Within DFT-r2SCAN, Mo<sub>3</sub>P (trimolybdenum phosphide) in Pm-3n is found to have an atomic volume of 14 Å^3/atom. In the lab, Mo3P (I-42m) shows a volume of 14.46 Å³/atom (173 K, diffraction).

CoNb<sub>5</sub> in P2/m was studied in LDA (VWN), where its N(E) within ~0.4 eV of E<sub>F</sub> equals 1.032 states/eV per atom.

Al<sub>3</sub>Rh<sub>2</sub>Mo in P4/mmm was studied in PET-MAD-S 1.6 (machine-learned potential), where its formation energy per atom equals -0.8 eV per atom.

Within r2SCAN+D4, ordered RaSr<sub>0.5</sub>Ca<sub>0.5</sub>Br<sub>4</sub> in C2/m is found to have a max. Γ phonon freq. (computed cell) of 158.6 1/cm and an excess enthalpy over a mechanical mixture of R-3m RaSrBr<sub>4</sub> and R-3m RaCaBr<sub>4</sub> of 1.483 meV/atom.

Within G0W0+BSE, ordered Mg<sub>0.5</sub>Zn<sub>0.5</sub>O in Pmc2<sub>1</sub> is found to have a refractive index at 589 nm including excitonic effects of 1.839.

Within r2SCAN+rVV10, Ag2SnPbBr6 in Cm (+1% biaxial strain in the (001) plane) is found to have an atomic volume of 35 Å^3/atom.

Within DFT-PBEsol, AgSrO<sub>2</sub> in C2/m is found to have a max. Γ phonon freq. (computed cell) of 524.9 1/cm.

15R-silicon carbide (-0.8% uniaxial strain along [11-20]) was studied in AM05, where its calculated band gap E<sub>g</sub> equals 1.8 eV. Experiment gives unstrained SiC (15R, R3m) a band gap of 3.0 eV (indirect).